DFT results

1. trigonal ordered Si₀.₅Ge₀.₅C (P3m1), external pressure of 4 GPa: r2SCAN meta-GGA calculated lowest direct band-gap energy E_dir 3.682 eV
2. Fr3KBr4 (Cmmm), +1.5% uniaxial strain along [010]: DD-r2SCANH calculated lowest direct band-gap energy E_dir 6.723 eV
3. tetragonal K₂MgCl₂Br₂ (I4/mmm): r2SCAN meta-GGA calculated lowest direct band-gap energy E_dir 5.279 eV
4. orthorhombic C₈H₁₀ (Pbca): vdW-DF-cx calculated lowest direct band-gap energy E_dir 5.746 eV
5. triclinic C₄H₅N₃O₂ (P1), external pressure of 8 GPa: sX-LDA calculated lowest direct band-gap energy E_dir 2.435 eV
6. monoclinic Cs₂RbTl₃I₆ (C2/m), -2.4% isotropic strain within the (001) plane: PBE0 calculated lowest direct band-gap energy E_dir 4.615 eV
7. RbLaS2 (R-3m): M11 calculated lowest direct band-gap energy E_dir 8.259 eV
8. Rb2SiSb2 (Ibam), +0.5% biaxial strain in the (010) plane: DD-r2SCANH calculated lowest direct band-gap energy E_dir 1.766 eV
9. hexagonal InB₂N₃ (P6₃/m), external pressure of 1 GPa: DFT-LDA calculated lowest direct band-gap energy E_dir 1.794 eV
10. monoclinic Mg₂Pd₂TeSeO₁₂ (C2): HSE06 hybrid DFT calculated lowest direct band-gap energy E_dir 3.619 eV
11. petzite Ag₃AuTe₂: r2SCAN meta-GGA calculated lowest direct band-gap energy E_dir 0.348 eV; vs observed: band gap 0.58 eV (cubic petzite, powder, 300 K, UV-Vis-NIR diffuse reflectance)
12. rhombohedral In₆AlAs₆P (R3m): SCAN+rVV10 calculated lowest direct band-gap energy E_dir 0.201 eV
13. tetragonal B₅PAs₂Sb₂ (I4̄m2): SCAN calculated lowest direct band-gap energy E_dir 0.781 eV
14. monoclinic In₂NbSbO₈ (P2): GW (G0W0 from PBE) calculated lowest direct band-gap energy E_dir 4.081 eV
15. monoclinic lead pyrophosphate (C2/m): LC-ωPBE calculated lowest direct band-gap energy E_dir 9.537 eV, optical transition energy (median) 15.91 eV
16. tetragonal CsCu₂P (I4₁/amd), external pressure of 2 GPa: GLLB-SC calculated lowest direct band-gap energy E_dir 2.931 eV
17. triclinic C₉H₆AuClN₃PS₃ (P1̄): HISS calculated lowest direct band-gap energy E_dir 4.565 eV
18. monoclinic Sr₃CoC₃P₂N (Pm): SCAN0 calculated lowest direct band-gap energy E_dir 1.754 eV
19. wurtzite beryllium oxide (P6₃mc), under uniaxial strain of -3.6% in the [11̄00] direction, other dimensions fixed: HSE12s calculated lowest direct band-gap energy E_dir 10.33 eV; vs observed: unstrained BeO (wurtzite, P63mc): band gap 10.5 eV (approximate value)
20. orthorhombic Sr₂Al₂O₅ (Immm): r2SCAN meta-GGA calculated lowest direct band-gap energy E_dir 2.792 eV
21. Cd3S2Te (P63mc): HSE06 hybrid DFT calculated lowest direct band-gap energy E_dir 0.840 eV
22. RbLuO2 (R-3m): PBEsol0 calculated lowest direct band-gap energy E_dir 5.905 eV
23. ullmannite-type IrBiSe, under uniaxial strain of +1.6% in the [111] direction, other dimensions fixed: r2SCAN meta-GGA calculated lowest direct band-gap energy E_dir 1.197 eV
24. tetragonal Ba₃GeO₄ (P4/mmm): DFT (PBEsol) calculated lowest direct band-gap energy E_dir 0.911 eV